Calculated properties

r²SCAN predicts that Ba2Ca2SiGeSe8 (space group Pm, monoclinic) (on the lattice of Ba2Ca2SiGeS8) (remark: without LO-TO splitting) has a maximum zone-center phonon frequency (no LO-TO splitting) of 467 1/cm.
PET-OMAD-S+D3(BJ) (machine-learned potential) predicts that In4GaP5 (space group Imm2, orthorhombic) (remark: without LO-TO splitting) has a maximum zone-center phonon frequency (no LO-TO splitting) of 359 1/cm.
SevenNet-0 (machine-learned potential) gives PtAlSi (space group P4/nmm, tetragonal) (remark: without LO-TO splitting) a maximum zone-center phonon frequency (no LO-TO splitting) of 350 1/cm.
HSE gives HfAg5 (space group P4/mmm, tetragonal) (+2% biaxial strain in the (001) plane, other dimensions held) (remark: without LO-TO splitting) a maximum zone-center phonon frequency (no LO-TO splitting) of 141 1/cm.
r²SCAN predicts that chi-WCo3 (-2% uniaxial strain along [0001]) (remark: without LO-TO splitting) has a maximum zone-center phonon frequency (no LO-TO splitting) of 306 1/cm.
r²SCAN predicts that CsMg2Cd2P3 (space group R-3m, rhombohedral) (remark: without LO-TO splitting) has a maximum zone-center phonon frequency (no LO-TO splitting) of 384 1/cm.
r²SCAN predicts that C15b CaMgNi4 (remark: without LO-TO splitting) has a maximum zone-center phonon frequency (no LO-TO splitting) of 286 1/cm.
GGA-PBEsol predicts that cubic CeO2 (+2% biaxial strain in the (001) plane) (remark: without LO-TO splitting) has a maximum zone-center phonon frequency (no LO-TO splitting) of 446 1/cm. Experiment gives unstrained CeO2 (fluorite, Fm-3m) a highest zone-centre phonon of 465 cm⁻¹.
r²SCAN predicts that A-Gd2O3 (-1.2% biaxial strain in the (10-10) plane) (remark: without LO-TO splitting) has a maximum zone-center phonon frequency (no LO-TO splitting) of 481 1/cm. In the lab, unstrained Gd2O3 (Ia-3) shows a highest zone-centre phonon of 569 cm⁻¹ (powder, Raman).
GGA-PBEsol predicts that In3AlP4 (space group R3m, rhombohedral) (+1.5% shear strain between [11-20] and [0001]) (remark: without LO-TO splitting) has a maximum zone-center phonon frequency (no LO-TO splitting) of 429 1/cm.
HSE gives Nb4Mn (space group I4/m, tetragonal) (remark: without LO-TO splitting) a maximum zone-center phonon frequency (no LO-TO splitting) of 251 1/cm.
PET-OMat-S (machine-learned potential) gives Cu2Ag (space group P4/nmm, tetragonal) (remark: without LO-TO splitting) a maximum zone-center phonon frequency (no LO-TO splitting) of 220 1/cm.
GGA-PBEsol gives CdPb4S5 (space group Immm, orthorhombic) (remark: without LO-TO splitting) a maximum zone-center phonon frequency (no LO-TO splitting) of 248 1/cm.
r²SCAN gives SrCa5As3At3 (space group Cm, monoclinic) (at 6 GPa) (remark: without LO-TO splitting) a maximum zone-center phonon frequency (no LO-TO splitting) of 252 1/cm.
HSE gives BaAg2GeSSe3 (space group P1, triclinic) (remark: without LO-TO splitting) a maximum zone-center phonon frequency (no LO-TO splitting) of 380 1/cm.
PET-OMat-S (machine-learned potential) gives HfTiVN3 (space group P3m1, trigonal) (-1.6% biaxial strain in the (0001) plane) (remark: without LO-TO splitting) a maximum zone-center phonon frequency (no LO-TO splitting) of 568 1/cm.